Calculated properties

Cu1 O6 W1 Zn2 [P1] was studied in PBE0, where its computed width of the largest electronic gap close to E_F equals 3.902 eV, its computed electronic gap between occupied and empty levels equals 3.902 eV and its largest local magnetic moment (spin contribution) equals 0.758 Bohr magnetons.
Ga at the Se position in Ag1 Nb1 O7 Se2 [Cmcm] (1 out of 8) was studied in HSE06+D3(BJ), where its computed width of the largest electronic gap close to E_F equals 1.558 eV, its computed electronic gap between occupied and empty levels equals 1.082 eV, its total magnetization of the cell equals 1 Bohr magnetons and its largest local magnetic moment (spin contribution) equals 0.410 Bohr magnetons. Experiment gives undoped Ag1 Nb1 O7 Se2 (Cmcm) a band gap of 3.12 eV (powder, 295 K, diffuse reflectance).
Hf at the Sb position (site 2 of 2) in a sheet of Bi3 In1 Sb2 Te9 (1 out of 4) was studied in HSE06, where its computed width of the largest electronic gap close to E_F equals 0.560 eV and its computed electronic gap between occupied and empty levels equals 0.000 eV.
Cd1 Mg3 Te4 [P-4m2] was studied in HSE06, where its computed width of the largest electronic gap close to E_F equals 2.701 eV and its computed electronic gap between occupied and empty levels equals 2.701 eV. When Cd1 Mg3 Te4 (alloy, F-43m) is measured, the band gap is 2.8 eV (film).
Within r2SCAN+rVV10, a neutral missing Sn atom in Ag1 Au1 Ba1 Se4 Sn1 [C2] (32 atoms/cell) (remark: doubtful: the moment doesn't fit the electron count, so bands are partly filled on this k-mesh) is found to have a computed width of the largest electronic gap close to E_F of 0.408 eV and a computed electronic gap between occupied and empty levels of 0.000 eV.
Within PBEsol+D3, I1 Mg2 S2 Te5 Zn6 [Cm] (far configuration) (remark: doubtful) is found to have a computed width of the largest electronic gap close to E_F of 1.147 eV.
Ga at the B position in h-BN (with 3.12% gallium) was studied in GFN1-xTB (tight binding) (remark: doubtful: it relaxed to a cell whose proportions differ from the given one's by over 8%), where its computed width of the largest electronic gap close to E_F equals 3.245 eV and its computed electronic gap between occupied and empty levels equals 3.245 eV. When undoped BN (hexagonal, P63/mmc) is measured, the band gap is 6.4 eV (approximate).
Within HSE06, a neutral missing Zn atom (site 5 of 6) in S4 Se1 Te1 Zn6 [Cm] (36 atoms/cell) (remark: doubtful: the run may have ended in a false, metastable or unconverged electronic or spin state) is found to have a computed width of the largest electronic gap close to E_F of 2.365 eV and a computed electronic gap between occupied and empty levels of 0.000 eV.
La at the Sr position in Co1 Nb1 O6 Sr2 [Fm-3m] (1 out of 8) was studied in sX-LDA (remark: doubtful: the cells may be in different spin or electronic states, so their differences needn't come from the stated change), where its computed width of the largest electronic gap close to E_F equals 1.391 eV, its computed electronic gap between occupied and empty levels equals 1.391 eV and its total magnetization of the cell equals 15 Bohr magnetons.
The neutral Sn self-interstitial in Cd1 Cl6 Sn1 [R-3] (32 atoms/cell) was studied in HSE06, where its computed width of the largest electronic gap close to E_F equals 1.782 eV and its computed electronic gap between occupied and empty levels equals 1.782 eV.
Within PBEsol, Bi at the Ti position (site 2 of 2) in La4 O12 Ti3 [R-3] (1 out of 6) is found to have a computed width of the largest electronic gap close to E_F of 1.342 eV and a computed electronic gap between occupied and empty levels of 0.157 eV. When undoped La4 O12 Ti3 (R-3) is measured, the band gap is 3.9 eV (powder, diffuse reflectance).
Within rev-vdW-DF2, Al1 In3 N7 Sc3 [R3m] is found to have a computed width of the largest electronic gap close to E_F of 1.096 eV and a computed electronic gap between occupied and empty levels of 1.096 eV.